## orthorhombic germanium telluride [Pmn2$_1$, orthorhombic]
r2SCAN+rVV10 results
cell volume per atom: 27 Å3/atom
lab value: GeTe (Fm-3m): volume 26.81 Å³/atom (diffraction)

## Cd3SnSe4 [I-42m], -2% uniaxial strain along [100]
LDA results
cell volume per atom: 29 Å3/atom

## orthorhombic Al1 As3 In3 N1 [Pmm2, orthorhombic], under 2 GPa pressure
HSE06 results
cell volume per atom: 22 Å3/atom

## tetragonal Ca1 Ge2 Ir1 Ru1 [I-4m2, tetragonal]
PET-OMat-S (machine-learned potential) results
cell volume per atom: 18 Å3/atom

## rhombohedral As1 La2 Sb1 [R-3m, rhombohedral]
GAM results
cell volume per atom: 34 Å3/atom

## Ta2W2Ru [I4/mmm]
GGA-PBEsol results
cell volume per atom: 16 Å3/atom

## tetragonal Mg3 O4 Sn1 [P-4m2, tetragonal]
r2SCAN+rVV10 results
cell volume per atom: 13 Å3/atom

## AsSe2S3F [P1]
rVV10 results
cell volume per atom: 24 Å3/atom

## monoclinic Ca4 I2 S1 Te1 [P2/m, monoclinic]
r2SCAN+SOC results
cell volume per atom: 30 Å3/atom

## tetragonal La1 Lu1 P2 [P4/mmm, tetragonal]
HSE12s results
cell volume per atom: 25 Å3/atom

## orthorhombic Pb1 S1 Se1 Sn1 [Pmm2, orthorhombic]
HISS results
cell volume per atom: 27 Å3/atom

## tetragonal Pt1 Sr1 Ti1 [P4/nmm, tetragonal]
WC results
cell volume per atom: 24 Å3/atom

## cubic Ba1 Ca1 Sn1 Zn1 [F-43m, cubic]
optB88-vdW results
cell volume per atom: 32 Å3/atom

## monoclinic As2 B3 In1 P2 [Cm, monoclinic]
GFN1-xTB (tight binding) results
cell volume per atom: 15 Å3/atom

## orthorhombic As1 In4 Sb3 [Pmm2, orthorhombic]
GGA-PBEsol results
cell volume per atom: 33 Å3/atom

## monoclinic Nb1 S4 W1 [P2/m, monoclinic]
BEEF-vdW results
cell volume per atom: 20 Å3/atom

## tetragonal Hf3 Ni1 Ru2 [P4/mmm, tetragonal]
SevenNet-l3i5 (machine-learned potential) results
cell volume per atom: 17 Å3/atom

## rhombohedral Al1 N2 Sc1 [R-3m, rhombohedral], ε$_{biax}$ = +2% in the (0001) plane
r2SCAN-L results
cell volume per atom: 10 Å3/atom

## orthorhombic C1 Si6 Sn3 [Imm2, orthorhombic], under 2 GPa pressure
HSE03 results
cell volume per atom: 21 Å3/atom

## monoclinic B1 Y1 [P2$_1$/m, monoclinic]
r2SCAN+D3(BJ) results
cell volume per atom: 18 Å3/atom

## tetragonal Al2 As1 Ga1 P2 [I-4m2, tetragonal]
r²SCAN results
cell volume per atom: 21 Å3/atom

## trigonal O1 Se1 Zn2 [P3m1, trigonal], under 1 GPa pressure
r²SCAN results
cell volume per atom: 17 Å3/atom

## B8 barium oxide, uniaxial strain ∥ [1-100]: +2.4%
WC results
cell volume per atom: 20 Å3/atom

## trigonal Hg5 Mg1 Se4 Te2 [P3m1, trigonal], ε$_{biax}$ = +1% in the (0001) plane
LC-ωPBE results
cell volume per atom: 30 Å3/atom

## hexagonal Cu1 Mo1 [P6$_3$/mmc, hexagonal]
HSE06 results
cell volume per atom: 15 Å3/atom

## monoclinic Bi3 S3 Sb1 Te3 [Pm, monoclinic]
SevenNet-0+D3(BJ) (machine-learned potential) results
cell volume per atom: 29 Å3/atom

## LaYPt2 [Amm2], -0.8% biaxial strain in the (001) plane
r2SCAN+SOC results
cell volume per atom: 23 Å3/atom

## NaCd2InBr6 [R3]
r2SCAN+rVV10 results
cell volume per atom: 30 Å3/atom

## NaPt2Se3 [R-3m]
r²SCAN results
cell volume per atom: 23 Å3/atom

## Zr5Mo [C2/m]
MACE-MPA-0 (machine-learned potential) results
cell volume per atom: 22 Å3/atom

## NiAs-type AlAs [P63/mmc], -1% uniaxial strain along [0001]
AM05 results
cell volume per atom: 18 Å3/atom
lab value: unstrained AlAs (F-43m): volume 22.67 Å³/atom (diffraction)

## tetragonal Au2 Ni1 Si1 [I4/mmm, tetragonal]
MACE-MPA-0 (machine-learned potential) results
cell volume per atom: 15 Å3/atom